crystal & symmetry & case & measured & functional & atomic volume [Å^3/atom] \\
\hline
Sc2MoAlGa2 & C2/m & - & - & PBEsol & 17.3 \\
stannous telluride & P6_3/mmc & - & SnTe (Fm-3m): volume = 31.11 Å³/atom (diffraction) & PBEsol & 31.6 \\
SrMgAg2Si2 & P-3m1 & - & - & r2SCAN+SOC & 20.8 \\
V3NbN4 & Pmm2 & - & - & SevenNet-0 (machine-learned potential) & 9.5 \\
RbCdF2Br & P4mm & - & - & PET-MAD-S 1.6 (machine-learned potential) & 24.4 \\
VB3 & R-3m & - & - & TM & 8.3 \\
Ba3SrTa2O9 & P-3m1 & - & Ba3SrTa2O9 (P63/mmc): volume = 16.34 Å³/atom (diffraction) & PBEsol & 15.4 \\
gallium sesquioxide & Pbcn & ε_biax = -0.5% in the (010) plane & unstrained Ga2O3 (C2/m): volume = 10.44 Å³/atom (273 K, diffraction) & HSE06 & 9.3 \\
Zr3NbAl2C2 & P3m1 & - & - & r2SCAN & 16.6 \\
Rb4TeSe & P4/mmm & - & - & PBEsol & 45.9 \\
LiTaRuGe & F-43m & - & - & PBEsol & 13.8 \\
MoRh2Zn & P4/mmm & - & - & PBEsol & 13.7 \\
CaMgLaAg & P4mm & - & - & PET-OMat-S (machine-learned potential) & 29.1 \\
WMoPt2 & Pmmm & - & - & PET-OMAD-S (machine-learned potential) & 14.9 \\
Ge5SSe2Te2 & R3m & ε_biax = +2% in the (0001) plane & - & optB86b-vdW & 24.6 \\
Ga3AlP3As & Amm2 & - & - & PBEsol & 20.8 \\
Cu2CdGeSe3Te & Cm & -0.5% uniaxial strain parallel to [010] & - & r2SCAN & 24.4 \\
triberyllium dinitride & P6_3/mmc & ε_biax = +2.4% in the (0001) plane & unstrained Be3N2 (Ia-3): volume = 6.75 Å³/atom (diffraction) & PET-OMAD-S (machine-learned potential) & 7.0 \\
Li2O & Fm-3m & +0.8% biaxial strain in the (110) plane & unstrained Li2O (Fm-3m): volume = 8.18 Å³/atom (diffraction) & LDA & 7.9 \\
AlBPSb & P3m1 & - & - & SevenNet-l3i5 (machine-learned potential) & 19.6 \\
double perovskite barium indium tantalate & - & - & - & r2SCAN+D3(BJ)-ATM & 14.2 \\
NiCu2 & P-3m1 & +0.75% uniaxial strain parallel to [11-20] & - & PBEsol & 11.0 \\
ScIrCoIn & I-4m2 & - & - & PET-OMat-S (machine-learned potential) & 16.1 \\
Ca2Pt3Sb & R-3m & - & - & MACE-MPA-0 (machine-learned potential) & 20.4 \\
Ge3C4 & R3m & - & - & GFN1-xTB (tight binding) & 12.1 \\
WRu3 & I4/mmm & - & - & HSE06 & 13.9 \\
Nb10CoRh & C2/m & - & - & r2SCAN & 16.9 \\
MgZnSSe & Pmm2 & - & - & MS0 & 22.8 \\
BaScAl & I4/mmm & - & - & PET-OMAD-S (machine-learned potential) & 31.2 \\
YbHgSn & P6_3mc & - & - & r2SCAN & 25.7 \\
Mg4AlSn & P4/mmm & - & - & rVV10 & 25.6 \\
Hf4Nb3 & I4/mmm & - & - & r2SCAN & 20.4 \\